DFT results

Formula & Space group & Case & Theory & Remark & Result & experiment \\
\hline
rock salt cesium bromide & Fm$\bar{3}$m & - & DFT (PBEsol) & - & ⟨ε$_{∞}$⟩ 2.655; orientationally averaged refractive index in the long-wavelength limit 1.630; signed birefringence (n$_{ε}$ − n$_{ω}$) 0.000 & CsBr (CsCl type, Pm-3m): electronic permittivity 2.8 (infrared reflectivity oscillator fit); CsBr (Pm-3m): refractive index 1.6779 (at 1000 nm, 293 K) \\
SnS2 & Fd-3m & - & DFT (PBEsol) & doubtful & ⟨ε$_{∞}$⟩ 7.324; orientationally averaged refractive index in the long-wavelength limit 2.706 & SnS2 (P-3m1): electronic permittivity 7.6 (in the basal plane, infrared reflectivity), refractive index 2.16 (at 589 nm, least principal value) \\
scrutinyite-type tin dioxide & - & - & r2SCAN meta-GGA & - & ⟨ε$_{∞}$⟩ 4.211; orientationally averaged refractive index in the long-wavelength limit 2.052 & SnO2 (P42/mnm): refractive index 2 (mean index); SnO2 (rutile, P42/mnm): electronic permittivity 4 (directional average) \\
BrCs$_{3}$I$_{2}$ & I4/mmm & - & DFT (PBE) & - & ⟨ε$_{∞}$⟩ 2.767 & - \\
cubic aluminum nitride & F$\bar{4}$3m & - & r2SCAN meta-GGA & - & ⟨ε$_{∞}$⟩ 4.256; orientationally averaged refractive index in the long-wavelength limit 2.063; signed birefringence (n$_{ε}$ − n$_{ω}$) 0.000 & electronic permittivity 4.2 (zinc blende); AlN (P63mc): refractive index 2.2 \\
gallium nitride & - & (0001) biaxial strain, ε$_{∥}$ = +1%, ε$_{⊥}$ = 0 & DFT (PBE) & - & ⟨ε$_{∞}$⟩ 5.876; orientationally averaged refractive index in the long-wavelength limit 2.424 & unstrained GaN (wurtzite, P63mc): electronic permittivity 5.2 (averaged over three Cartesian directions), refractive index 2.35 (at 1000 nm) \\
ordered Sn$_{0.5}$Si$_{0.5}$O$_{2}$ & P$\bar{4}$2$_{1}$m & same cell size and shape as SnGeO$_{4}$ & DFT (PBE) & doubtful & ⟨ε$_{∞}$⟩ 4.691; orientationally averaged refractive index in the long-wavelength limit 2.166 & - \\
InN$_{4}$ScY$_{2}$ & R3m & -3% equibiaxial strain in (0001) & DFT (PBEsol) & doubtful & ⟨ε$_{∞}$⟩ 10.76; orientationally averaged refractive index in the long-wavelength limit 3.280 & - \\
IScSe$_{2}$Sn & I$\bar{4}$m2 & +2% axial strain in the [001] direction & DFT (PBE) & doubtful & ⟨ε$_{∞}$⟩ 11.65; orientationally averaged refractive index in the long-wavelength limit 3.413 & - \\
ordered Sc$_{0.5}$Al$_{0.5}$N & P4/mmm & -1.5% equibiaxial strain in (100) & DFT (PBE) & doubtful & ⟨ε$_{∞}$⟩ 9.247; orientationally averaged refractive index in the long-wavelength limit 3.041 & - \\
GaIn$_{3}$S$_{2}$Se$_{2}$ & P3m1 & - & PBE+D3(BJ) & doubtful & ⟨ε$_{∞}$⟩ 7.840; orientationally averaged refractive index in the long-wavelength limit 2.800 & - \\
ordered Zr$_{0.5}$Ti$_{0.5}$O$_{2}$ & P$\bar{4}$2$_{1}$m & - & DFT (PBE) & - & ⟨ε$_{∞}$⟩ 6.320; orientationally averaged refractive index in the long-wavelength limit 2.514; signed birefringence (n$_{ε}$ − n$_{ω}$) 0.160 & Zr0.5Ti0.5O2 (Pbcn): refractive index 2.2 (film, at 500 nm) \\
AlInN$_{6}$Sc$_{4}$ & C2/m & +2% axial strain in the [001] direction & DFT (PBE) & doubtful & ⟨ε$_{∞}$⟩ 9.243; orientationally averaged refractive index in the long-wavelength limit 3.040 & - \\
wurtzite aluminum antimonide & P6$_{3}$mc & (11$\bar{2}$0) biaxial strain, ε$_{∥}$ = +1%, ε$_{⊥}$ = 0 & DFT (PBEsol) & doubtful & ⟨ε$_{∞}$⟩ 11.88 & unstrained AlSb (F-43m): electronic permittivity 10.2 (optical dielectric constant) \\
thallium chloride & Fm$\bar{3}$m & - & DFT (PBE) & - & ⟨ε$_{∞}$⟩ 4.073 & TlCl (Pm-3m): electronic permittivity 4.76 (293 K) \\
ILaS$_{4}$Sc$_{2}$ & P4/mmm & -2% axial strain in the [100] direction & DFT (PBEsol) & doubtful & ⟨ε$_{∞}$⟩ 6.350; orientationally averaged refractive index in the long-wavelength limit 2.520 & - \\
BiCl$_{4}$Tl & Cmmm & - & DFT (PBEsol) & - & ⟨ε$_{∞}$⟩ 4.148; orientationally averaged refractive index in the long-wavelength limit 2.037 & - \\
AsMg$_{2}$RbS & I$\bar{4}$m2 & - & DFT (PBE) & doubtful & ⟨ε$_{∞}$⟩ 5.760; orientationally averaged refractive index in the long-wavelength limit 2.400 & - \\
cubic boron arsenide & - & - & DFT (PBE) & - & ⟨ε$_{∞}$⟩ 9.862; orientationally averaged refractive index in the long-wavelength limit 3.140; signed birefringence (n$_{ε}$ − n$_{ω}$) 0.000 & refractive index 3.04 (zincblende, at 908 nm) \\
CdK$_{4}$P$_{2}$ & R$\bar{3}$m & - & DFT-LDA & doubtful & ⟨ε$_{∞}$⟩ 5.080; orientationally averaged refractive index in the long-wavelength limit 2.254 & - \\
Ag4GeCS6 & Cm & - & r2SCAN meta-GGA & doubtful & ⟨ε$_{∞}$⟩ 6.740; orientationally averaged refractive index in the long-wavelength limit 2.596 & - \\
ordered In$_{0.5}$Al$_{0.5}$N & P3m1 & -1.5% equibiaxial strain in (0001) & DFT-LDA & doubtful & ⟨ε$_{∞}$⟩ 6.090 & - \\
MgLa2S4 & Fd-3m & at 3 GPa & DFT (PBEsol) & - & ⟨ε$_{∞}$⟩ 5.670; orientationally averaged refractive index in the long-wavelength limit 2.381; signed birefringence (n$_{ε}$ − n$_{ω}$) 0.000 & - \\
fluorite-type silica & Fm$\bar{3}$m & - & PBE+D2 & - & ⟨ε$_{∞}$⟩ 4.456 & SiO2 (amorphous): electronic permittivity 2.25 \\